[LDA] AuAsS4 in C2/c (remark: doubtful: it includes the strain energy of another functional's geometry): formation energy = 0.1 eV per atom
[MACE-MPA-0 (machine-learned potential)] monoclinic GaTiAg₂O₄ in C2/m, monoclinic: shear modulus (Hill average) = 47.56 GPa, Young's modulus (Hill average) = 126.7 GPa, elastic constant C11 = 199.3 GPa, elastic constant C12 = 78.09 GPa, elastic constant C13 = 76.46 GPa, elastic constant C33 = 287.0 GPa
[GW (G0W0 from r2SCAN)] monoclinic ZrO₂ in P2₁/c, monoclinic: calculated smallest direct gap = 5.358 eV; vs experiment: smallest direct gap 5.3 eV (monoclinic, electron energy loss spectroscopy)
[LDA] tetragonal Au₇CoSi₂ in I4/mmm, tetragonal (remark: doubtful: it includes the strain energy of another functional's geometry): formation energy = 0.1 eV per atom
[r2SCAN] Sn4GeSiC2 in Pm, +4.5% uniaxial strain along [100], other dimensions held: density of states within about 0.2 eV of the Fermi level = 0.216 states/eV per atom, energy relative to the unstrained cell = 19.83 meV/atom, uniaxial stress, positive in tension = 6.021 GPa
[SevenNet-l3i5 (machine-learned potential)] hexagonal ScNaS₂ in P6₃/mmc, hexagonal: volume = 21 Å³ per atom
[r2SCAN] tetragonal ZrNbSi₂Bi₂ in P4mm, tetragonal (remark: doubtful): density of states within about 0.2 eV of the Fermi level = 0.304 states/eV per atom
[LDA] orthorhombic Ir₅Cr in Cmmm, orthorhombic, 120° spin spiral: largest spin moment on one atom = 0.002 μB
[MACE-MPA-0 (machine-learned potential)] orthorhombic Ag₃Co₄Ru in Pmmm, orthorhombic (remark: without LO-TO splitting): highest zone-center phonon = 206 cm⁻¹
[HSE06] monoclinic Zn₄Mg₃Te₇ in Cm, monoclinic: mean distance from the Mg site to its 4 nearest neighbours = 2.786 Å
[SOGGA] rhombohedral MoNiCl₆ in R3̄, rhombohedral: formation energy = -0.8 eV per atom
[PBEsol] FeAl in Pm-3m: volume = 12 Å³ per atom; vs experiment: volume 12.32 Å³/atom (diffraction)
[HSE06] GaVS4 in Pnc2: formation energy = -0.5 eV per atom
[HSE06+D3(BJ)] orthorhombic C₂N₂S₂Se in Pnma, orthorhombic: electron effective mass = 0.78 electron masses
[r2SCAN] CsLaSeTe in R3m, on the lattice of CsLaSTe: calculated smallest direct gap = 2.350 eV
[EAM (force field)] trigonal Cu₃Ag₄Co in P3m1, trigonal, ε_biax = +1.5% in the (101̄0) plane: volume = 15 Å³ per atom
[MACE-MPA-0 (machine-learned potential)] Mo2GaC MAX phase in P63/mmc: volume = 13 Å³ per atom
[r2SCAN] monoclinic CdSnMg₂Se₄ in C2/m, monoclinic: electron effective mass = 0.28 electron masses
[PBEsol+SOC] triclinic MnCuO₂ in P1̄, triclinic: largest spin moment on one atom = 3.511 μB, largest orbital moment on one atom, in size = 0.016 μB; vs experiment: ordered moment 3.03 μB (triclinic low-temperature crednerite (C-1 setting), for Mn, 4 K, neutron powder diffraction)
[DD-RSH-CAM] CaSnCl4 in C2/m: calculated band gap = 4.8 eV
[r2SCAN+D3(BJ)] HfZrSe2Te2 in P-3m1, -1% biaxial strain in the (0001) plane: lattice constant a = 3.833 Å, lattice constant c = 26.12 Å, density = 6.824 g/cm³, mean distance to the nearest neighbour = 2.739 Å, shortest distance from Te to its first shell of neighbours = 2.875 Å, longest distance from Te to its first shell of neighbours = 2.904 Å
[HSE06] tetragonal NiPrSi in P4/nmm, tetragonal: calculated band gap = 0.0 eV
[GFN1-xTB (tight binding)] W2Pt2S6TeSe in Cm (remark: without LO-TO splitting): highest zone-center phonon = 434 cm⁻¹
[LDA] Ga5N4Sb in R3m (remark: doubtful: it includes the strain energy of another functional's geometry): formation energy = -0.7 eV per atom
[PBEsol] GeMg4O5 in I4/mmm, at 10 GPa: volume = 10 Å³ per atom
[SevenNet-l3i5 (machine-learned potential)] cubic Hf₂CaBaO₆ in Fm3̄m, cubic (remark: without LO-TO splitting): highest zone-center phonon = 824 cm⁻¹
[PBEsol+DMFT] α-NbO₂: largest lasting moment of a d shell in the paramagnet = 0.030 μB, largest instantaneous moment of a d shell = 1.397 μB
[r2SCAN+SOC] hexagonal AlTi₄SiC₂ in P6̄m2, hexagonal: volume = 13 Å³ per atom
[PBEsol] tetragonal Mo₅Ti₃ in P4/mmm, tetragonal, ε_biax = +2.4% in the (110) plane: volume = 16 Å³ per atom
[DD-r2SCANH] monoclinic ZnMg₅Be₂S₈ in C2, monoclinic: calculated band gap = 5.2 eV
[LDA] cubic AlCuF₄ in P4̄3m, cubic, 2 GPa: electron effective mass = 0.51 electron masses
[PBEsol] tetragonal Ni₄PtFeMn₄ in P4mm, tetragonal, ε_biax = -0.8% in the (001) plane: magnetic moment = 2.0 μB per atom